Computed values

| formula | symmetry | theory | result | observed |
|---|---|---|---|---|
| Y10Sn4C3 | No. 139 | r2SCAN | V/N 24.5 Å³/atom | - |
| LiEuAsS3 | No. 14 | HSE06 | theoretical direct band gap 1.24 eV | band gap = 2.0 eV |
| TiSb | P213 | r2SCAN | bare intraband plasma frequency ħω_p 3.42 eV; energy of the lowest-lying plasmon 17.65 eV; solar absorptance of an opaque sample 49 %; fraction of daylight transmitted by a 10-nm-thick film 27 %; mean imaginary part of the interband dielectric function from 800 to 2500 nm 25 | - |
| NiPd2Au | No. 123 | r2SCAN | magnetic moment 0.00 μ_B/atom | - |
| ScMg2Ru | No. 99 | r2SCAN | reflectance at 450 nm 57 %; reflectance at 550 nm 47 %; reflectance at 633 nm 48 %; reflectance at 650 nm 48 % | - |
| PbY2O5 | No. 55 | r2SCAN | electron effective mass m* 0.34 m_e | - |
| Ni5InAs | No. 123 | r2SCAN | plasma frequency 2.84 eV; rms electron group velocity at E_F 4.78 ×10⁵ m/s; resistivity–mean free path product (ρλ) 31.3 ×10⁻¹⁶ Ω m²; minimum plasma energy ħω_p 2.67 eV; largest principal plasma frequency 3.14 eV; ρλ product along the best axis 24.7 ×10⁻¹⁶ Ω m² | - |
| Co5MnSe8 | No. 216 | r2SCAN | number of 3d electrons per cobalt atom in filled states 7.7; mean energy of the filled cobalt 3d states measured from the valence band edge -1.76 eV; number of 3d electrons per manganese atom in filled states 5.4; mean energy of the filled manganese 3d states measured from the valence band edge -3.07 eV; number of 4p electrons per selenium atom in filled states 4.6; mean energy of the filled selenium 4p states measured from the valence band edge -3.57 eV | - |
| Ca3Sc2HfAs6 | No. 12 | r2SCAN | average Bader volume per Ca atom 13.8 Å^3; average Bader volume per Sc atom 11.3 Å^3; average Bader volume per Hf atom 14.3 Å^3; average Bader volume per As atom 33.2 Å^3 | - |
| Zr2SbAs | No. 194 | r2SCAN | plasma frequency 2.50 eV; rms electron group velocity at E_F 4.36 ×10⁵ m/s; resistivity–mean free path product (ρλ) 37.4 ×10⁻¹⁶ Ω m²; minimum plasma energy ħω_p 2.22 eV; largest principal plasma frequency 2.62 eV; ρλ product along the best axis 34.0 ×10⁻¹⁶ Ω m² | - |
| EuInBr3 | No. 63 | r²SCAN+rVV10 | V/N 33.8 Å³/atom | - |
| Y5SnSe5 | No. 12 | r²SCAN+rVV10 | selenium 4p band centre (filled states only, Fermi level at zero) -4.11 eV | - |
| ZnNi7Fe16O32 | No. 1 | r²SCAN+U | E_hull 3 meV per atom; density 5.33 g/cm^3 | - |
| Mg16RhAl12 | No. 160 | r2SCAN | V_zz(Rh) -0.89 ×10²¹ V/m²; asymmetry parameter of the electric field gradient at Rh 0.00 | - |
| Tl5PS4Cl2 | Amm2 | r²SCAN+rVV10 | E_hull 44 meV per atom; cohesive energy of the solid 3.22 eV atom⁻¹; density 6.09 g/cm^3; formation energy per atom including spin-orbit coupling -0.637 eV atom⁻¹ | - |
| HfTiSnO6 | No. 102 | r²SCAN shifted to the HSE06 gap | static refractive index n(0) 2.11; clamped-ion dielectric permittivity ε(∞) 4.47; real part of the complex refractive index at 589 nm 2.17; optical anisotropy Δn in the long-wavelength limit 0.116; optical anisotropy Δn (589 nm) 0.121; Abbe value 27 | - |
| LaSnTe3 | No. 12 | r²SCAN+rVV10 | m*_DOS (electrons) 0.46 m_e; effective DOS N_c (T = 300 K) 7.8e+18 per cm³; energy separation between the two lowest conduction bands 1.03 eV; effective mass (holes) 0.35 m_e; density of states effective mass of holes 0.75 m_e; valence band effective density of states N_v at 300 K 1.6e+19 per cm³ | - |
| RbKIn2I4 | P2/m | r²SCAN+rVV10 | number of 5p electrons per indium atom in filled states 0.9; number of 5p electrons per iodine atom in filled states 5.5; mean energy of the filled iodine 5p states measured from the valence band edge -1.79 eV | - |
| YMg9Pd3 | No. 12 | r2SCAN | imaginary part of the interband dielectric function at 0.5 eV 165; imaginary part of the interband dielectric function at 0.75 eV 74; imaginary part of the interband dielectric function at 1 eV 37; imaginary part of the interband dielectric function at 1.25 eV 22; imaginary part of the interband dielectric function at 1.5 eV 14; imaginary part of the interband dielectric function at 2 eV 9.6 | - |
| SmPdZn | P-62m | r2SCAN | number of 5d electrons per samarium atom in filled states 2.4; samarium 5d band centre (filled states only, Fermi level at zero) -2.32 eV; number of 4d electrons per palladium atom in filled states 9.4; palladium 4d band centre (filled states only, Fermi level at zero) -3.50 eV; number of 3d electrons per zinc atom in filled states 10; zinc 3d band centre (filled states only, Fermi level at zero) -7.26 eV | - |
| Zr6Co16Al7 | No. 225 | r2SCAN | zirconium 4d density of states at the Fermi energy per eV per zirconium atom 0.57; cobalt 3d density of states at the Fermi energy per eV per cobalt atom 0.80; aluminum 3p density of states at the Fermi energy per eV per aluminum atom 0.31 | - |
| Ag7Au2Al2 | No. 12 | r2SCAN | imaginary part of the interband dielectric function at 0.5 eV 101; imaginary part of the interband dielectric function at 0.75 eV 52; imaginary part of the interband dielectric function at 1 eV 33; imaginary part of the interband dielectric function at 1.25 eV 27; imaginary part of the interband dielectric function at 1.5 eV 18; imaginary part of the interband dielectric function at 2 eV 13 | - |
| V4WMo5 | No. 123 | r2SCAN | B_0 249 GPa | - |
| Sr2HfTe4 | Pbam | r²SCAN+rVV10 | electron effective mass along c 0.19 m_e; electron effective mass along a 1.9 m_e; m_e*[010] 4.4 m_e | - |